Computed values

DFT-HSE06 gives La4BiTe3 [Cmmm] a theoretical E_g of 0.0 eV.
rVV10 gives C3HClO3 [P21/c] an electron effective mass of 4.36 m_e.
HLE17 predicts that xenon (Xe) [Fm-3m] (remark: doubtful: the result may owe much to the strain of another method's geometry) has an electron effective mass of 0.52 m_e.
MACE-MPA-0 (machine-learned potential) predicts that ordered MgS0.2Se0.8 [Immm] (remark: without LO-TO splitting) has a highest optical phonon frequency at Γ of 319 cm^-1.
DFT-r2SCAN predicts that ordered InP0.8Sb0.2 [I-4m2] (under uniaxial strain of -0.75% in the [001] direction) has an average transverse strain of 0.265 %.
DFT-HSE06 predicts that Co7Mn [P-6m2] (remark: doubtful: it relaxed to a cell whose proportions differ from the given one's by over 8%) has a V/N of 13 Å³/atom.
DFT-r2SCAN gives PdNiHf8 [P4/mmm] (under uniaxial strain of +1% in the [110] direction) a V/N of 20 Å³/atom.
DFT (LDA) predicts that La2Mg2Sb2As [I4/mmm] has an average DOS within approximately ±0.2 eV of the Fermi level of 0.374 states/eV per atom.
MACE-MPA-0 (machine-learned potential) gives CdMnMg2SeTe3 [Pm] (remark: not the ground state) an incompressibility of 37 GPa.
HSE06+BSE gives Ruddlesden-Popper ZrBa2O4 (under uniaxial strain of +3% in the [001] direction) (remark: doubtful: the reference from which the result counts may be unsound) a binding energy of the lowest Q = 0 exciton of 0.503 eV.
N12 gives Co4Ba4SiGe3 [I4mm] ((001) in-plane biaxial strain of -1%) an average DOS within approximately ±0.4 eV of the Fermi level of 0.758 states/eV per atom, an energy relative to the unstrained structure of 1.576 meV per atom and an average in-plane normal stress (+ tensile, − compressive) of -0.911 GPa.
DFT-PBEsol gives NiPt3Ge4 [Pm] a heat of formation of -0.5 eV per atom.
HSE06+D3 gives carbon disulfide (CS2) [Cmce] (remark: doubtful: two programs disagree under rVV10) a lattice parameter c of 9.538 Å. Measurements on it find a = 6.344, b = 5.524, c = 8.997 Å (single crystal, 143 K, single-crystal X-ray diffraction, on the paper's own axes).
DFT-PBEsol predicts that α-Ga4GeO8 (under uniaxial strain of +3% in the [010] direction) has a theoretical E_g^dir of 2.130 eV.
rev-vdW-DF2 predicts that ordered InTe0.5Se0.5 [P-6m2] (ordered, space group P-6m2, 0% unlike pairs) has a heat of formation of -0.4 eV per atom.
SOGGA11 gives CsGeTaS5 [P-1] ((001) in-plane biaxial strain of +3.6%) a theoretical E_g of 1.4 eV. Experiment gives unstrained CsGeTaS5 (triclinic) a band gap of 1.99 eV.